| Compound | Space group | System | Method | Average volume per atom [Å3/atom] | experiment |
|---|---|---|---|---|---|
| Hf₃PbO₈ | No. 71 | -2% biaxial strain in the (001) plane | r2SCAN meta-GGA | 12.5 | - |
| BeTe (beryllium telluride) | No. 136 | - | PET-OMat-S (machine-learned potential) | 23.9 | - |
| HfTaW₄C₄ | No. 10 | - | SG4 | 11.9 | - |
| ordered MgSe₀.₅Te₀.₅ | No. 122 | - | r2SCAN meta-GGA | 29.7 | - |
| GaZn₅ | No. 164 | - | DFT-LDA | 14.2 | - |
| Li₂BaAsP | No. 107 | - | SOGGA11-X | 20.8 | - |
| AlBNP | No. 156 | at 20 GPa | PET-MAD-S 1.6+D3(BJ) (machine-learned potential) | 10.3 | - |
| YAlH6 | R-3m | - | PET-MAD-S 1.6 (machine-learned potential) | 8.3 | - |
| CsIrO₂ | No. 166 | - | SevenNet-l3i5 (machine-learned potential) | 15.5 | - |
| ordered Sr₀.₅Ca₁.₅As | No. 71 | - | r2SCAN meta-GGA | 28.7 | - |
| CaIr₂Ge₂ | No. 139 | - | HSE06 hybrid DFT | 17.9 | - |
| Ir₆Zn₃ZrAl₂ | No. 71 | +0.75% biaxial strain in the (100) plane | PET-OMat-S (machine-learned potential) | 14.7 | - |
| 15R-ZnS | R3m | -3% uniaxial strain along [1-100] | PET-OMAD-S (machine-learned potential) | 19.0 | unstrained ZnS (15-layer polytype, R3m): volume = 19.85 Å³/atom (diffraction) |
| MgLiCuZn | F-43m | - | r2SCAN meta-GGA | 14.9 | - |
| K₂CdGeSe₄ | No. 121 | - | r2SCAN+D3(BJ) | 26.9 | - |
| MgSnP2 | I-42d | - | r2SCAN meta-GGA | 24.9 | - |
| CsAgPo | No. 129 | - | rSCAN | 38.8 | - |
| K₂GaF₅ | No. 123 | - | HSE06 hybrid DFT | 17.5 | - |
| TaAl | No. 71 | - | DFT (PBEsol) | 17.1 | - |
| SrYAu₂Ga₂ | No. 164 | - | PET-OMat-S (machine-learned potential) | 23.4 | - |
| ScAuS₂ | No. 156 | - | DFT (PBEsol) | 19.9 | - |
| CaSr3S4 | P4/mmm | - | CHGNet 0.3.0 (machine-learned potential) | 26.9 | - |
| MgBeAsH | P3m1 | - | r2SCAN meta-GGA | 13.0 | - |
| ZnGa2SnN4 | Pmm2 | - | r2SCAN meta-GGA | 12.4 | - |